{"compound": "monoclinic Al2 Ga1 O6 Sc1", "space_group": "Pm", "method": "SevenNet-0 (machine-learned potential)", "formation enthalpy [eV per atom]": -2.82}
{"compound": "rhombohedral As1 Ga4 In1 P4", "space_group": "R3m", "method": "DFT-PBEsol", "formation enthalpy [eV per atom]": -0.32}
{"compound": "monoclinic Al1 In2 N2 P1", "space_group": "Pm", "method": "DFT-PBEsol", "formation enthalpy [eV per atom]": -0.20}
{"compound": "trigonal N4 W3 Zr1", "space_group": "P3m1", "method": "DFT-PBEsol", "remark": "doubtful: it includes the strain energy of another functional's geometry", "formation enthalpy [eV per atom]": -0.41}
{"compound": "orthorhombic Ba1 Pb2 Se7 Zr1", "space_group": "Imma", "method": "DFT-PBEsol", "formation enthalpy [eV per atom]": -0.70}
{"compound": "tetragonal Ge2 Ni2 Th1", "space_group": "I4/mmm", "method": "DFT-PBEsol", "formation enthalpy [eV per atom]": -0.76}
{"compound": "orthorhombic Ag1 K2 S4 V1", "space_group": "Fddd", "method": "PET-OMat-S+D3(BJ) (machine-learned potential)", "formation enthalpy [eV per atom]": -1.01}
{"compound": "monoclinic Ga1 Hg1 P2 Zn1", "space_group": "P2/m", "method": "DFT (LDA)", "formation enthalpy [eV per atom]": 0.09}
{"compound": "tetragonal Hf1 S4 Zr1", "space_group": "P4̄m2", "method": "DFT-PBE", "formation enthalpy [eV per atom]": -1.49}
{"compound": "YTaO4", "space_group": "P-4m2", "method": "DFT (LDA)", "remark": "doubtful: it includes the strain energy of another functional's geometry", "formation enthalpy [eV per atom]": -3.46, "lab value": "YTaO4 (M' monoclinic, P2/c): formation enthalpy = -2067 kJ/mol (powder, 298 K, oxide melt solution calorimetry with literature oxide enthalpies)"}
{"compound": "O3-type NaCrS₂", "method": "MACE-MPA-0 (machine-learned potential)", "formation enthalpy [eV per atom]": -0.94}
{"compound": "rammelsbergite (NiAs₂)", "space_group": "Pnnm", "method": "DFT-PBE", "formation enthalpy [eV per atom]": -0.22}
{"compound": "orthorhombic Mg4 S2 Se1 Te1", "space_group": "Imma", "system": "Imma chemical order, 46% hetero-pairs", "method": "DFT-PBE", "formation enthalpy [eV per atom]": -1.22}
{"compound": "rhombohedral Al1 N2 Sc1", "space_group": "R3̄m", "method": "DFT (LDA)", "formation enthalpy [eV per atom]": -1.96}
{"compound": "trigonal Cr5 Ni1 Te6", "space_group": "P3̄m1", "method": "PET-OMat-S (machine-learned potential)", "formation enthalpy [eV per atom]": -0.07}
{"compound": "monoclinic Ge2 Nb1 Ni1 Si2", "space_group": "C2", "method": "DFT (LDA)", "remark": "doubtful: it includes the strain energy of another functional's geometry", "formation enthalpy [eV per atom]": -0.08}
{"compound": "cubic Ca1 Mg3", "space_group": "Fm3̄m", "method": "DFT-r2SCAN", "formation enthalpy [eV per atom]": -0.05}
{"compound": "monoclinic Hf1 N1 W1", "space_group": "Cm", "method": "DFT-PBEsol", "formation enthalpy [eV per atom]": -0.90}
{"compound": "Re3MoO12", "space_group": "Im-3m", "method": "DFT-r2SCAN", "remark": "doubtful: it includes the strain energy of another functional's geometry", "formation enthalpy [eV per atom]": -1.77}
{"compound": "Sn3SSe2", "space_group": "P-3m1", "method": "SCAN", "remark": "doubtful: it includes the strain energy of another functional's geometry", "formation enthalpy [eV per atom]": -0.35}
{"compound": "trigonal Co1 Ni1 Sn1", "space_group": "P3m1", "method": "DFT (LDA)", "remark": "doubtful: it includes the strain energy of another functional's geometry", "formation enthalpy [eV per atom]": -0.07}
{"compound": "NbReS2Se2", "space_group": "P-6m2", "method": "r2SCAN+D3(BJ)", "formation enthalpy [eV per atom]": -0.76}
{"compound": "tetragonal B1 Cl1 Cu4 N2", "space_group": "P4/mmm", "method": "DFT-PBE", "formation enthalpy [eV per atom]": 0.19}
{"compound": "rhombohedral Al7 Ga1 Ni4", "space_group": "R3m", "method": "DFT-PBEsol", "formation enthalpy [eV per atom]": -0.44}